- AlB3N4 [#25], at 4.5 GPa: B3LYP theoretical smallest direct gap 4.650 eV
- V2Ta3C5 [C2/m]: PET-MAD-S 1.6 (machine-learned potential) lowest optical phonon at the zone centre (negative if imaginary) 104.5 cm⁻¹
- Au4V2O7 (gold vanadium oxide) [#164]: RPBE (remark: doubtful) density of states within about 0.4 eV of the Fermi level 0.322 states/eV per atom
- Ga4Al2SbPAs4 [#5], +2% biaxial strain in the (001) plane: HSE06@PBE theoretical smallest direct gap 1.108 eV
- CoNi3Ge2Si2 [#99]: GGA-PBEsol lattice constant a 4.487 Å, lattice constant c 4.761 Å, density 7.560 g/cm³, mean distance to the nearest neighbour 2.354 Å, shortest distance from Ni to its first shell of neighbours 2.306 Å, longest distance from Ni to its first shell of neighbours 2.719 Å
- AgAlSSe [#160], +3% biaxial strain in the (0001) plane: PET-OMAD-S+D3(BJ) (machine-learned potential) volume 22.8 Å³ per atom
- Zn2SnGeO6 [R3], +0.75% biaxial strain in the (0001) plane: r²SCAN volume 10.8 Å³ per atom
- SrGa2P2 (strontium gallium phosphide) [#194]: PET-OMAD-S (machine-learned potential) lowest optical phonon at the zone centre (negative if imaginary) 50.48 cm⁻¹
- Sn2Zn5S6Se [R3m]: GGA-PBE formation energy -0.58 eV per atom
- B2 MgEr: GGA-PBEsol (remark: without LO-TO splitting) highest zone-center phonon 207 cm⁻¹
- intermetallic CuAl3 [#221]: WC density of states within about 0.2 eV of the Fermi level 0.349 states/eV per atom
- LaSc2LuO6 (lanthanum scandium lutetium oxide) [#155]: GGA-PBE volume 13.0 Å³ per atom
- PbZnS2 [R3m]: DFT-LDA density 5.660 g/cm³, mean distance to the nearest neighbour 2.418 Å, lattice constant a 3.837 Å, lattice constant c 23.24 Å, mean distance from the Zn site to its 4 nearest neighbours 2.321 Å
- beta-cristobalite SiO2 [#122], +0.5% biaxial strain in the (001) plane: SevenNet-0+D3(BJ) (machine-learned potential) energy relative to the unstrained cell 0.073 meV/atom, mean in-plane stress, positive in tension 0.164 GPa
- Ba2MnHgS4 (barium manganese mercury sulfide) [#123], no spin: r²SCAN+rVV10 (remark: doubtful: it includes the strain energy of another functional's geometry) energy relative to the ferromagnetic start 2679 meV per Mn atom
- Mo2SSe3 [#156], -0.75% biaxial strain in the (0001) plane: PBE+D3(BJ) (remark: without LO-TO splitting) highest zone-center phonon 435 cm⁻¹
- Ga3AlS6 (gallium aluminum sulfide) [#146]: GGA-PBE electron effective mass 0.12 electron masses
- AsGaSe2Te [R3m]: PBE+D3(BJ) formation energy -0.26 eV per atom
- Sc2BiSbSe4Te2, two-dimensional structure, +2% biaxial strain in its plane: r²SCAN (remark: doubtful) electron affinity 3.41 eV
- intermetallic ReAl6 [#63], +1.6% uniaxial strain along [100]: TPSS theoretical band gap 0.00 eV; vs lab value: unstrained ReAl6 (Cmcm): band gap 0 eV (a metal, no gap)
- Nb2ZrPdSi4 [Pm]: PET-OMat-S (machine-learned potential) bulk modulus 133 GPa
- HfZrGe2O8 [I-4], -1.5% uniaxial strain along [110]: GGA-PBE volume 10.6 Å³ per atom
- monoclinic LaTaO4: PET-OMat-S (machine-learned potential) volume 13.9 Å³ per atom; vs lab value: volume 13.58 Å³/atom (diffraction)
- Cu2ScGaO4 (copper scandium gallium oxide) [#164]: GGA-PBE (remark: without LO-TO splitting) highest zone-center phonon 713 cm⁻¹
- cotunnite-type SrH2 [#62]: CHGNet 0.3.0 (machine-learned potential) volume 14.7 Å³ per atom; vs lab value: volume 14.93 Å³/atom (293 K, diffraction)
- Na3HF2 [#12], +0.8% uniaxial strain along [100]: GGA-PBE volume 13.3 Å³ per atom
- cubic BP, -4.5% uniaxial strain along [111]: GGA-PBEsol (remark: without LO-TO splitting) highest zone-center phonon 870 cm⁻¹; vs lab value: unstrained BP (zinc blende, F-43m): highest zone-centre phonon 794 cm⁻¹ (300 K, Raman scattering)
- SnPbCl4 (tin lead chloride) [#10]: PBE+rVV10L theoretical smallest direct gap 2.509 eV
- PbFI, two-dimensional structure: GGA-PBEsol electron affinity 4.23 eV
- SnGeO4 [#65]: GGA-PBE lowest optical phonon at the zone centre (negative if imaginary) 120.2 cm⁻¹
- CaMgAgN (calcium magnesium silver nitride) [#216], on the lattice of BaMgAgN: GGA-PBEsol mean distance to the nearest neighbour 3.000 Å, mean distance from the Ca site to its 8 nearest neighbours 3.000 Å
- RbNaPb2Cl6 (rubidium sodium lead chloride) [#123], at 3 GPa: PBE+D3 theoretical smallest direct gap 1.888 eV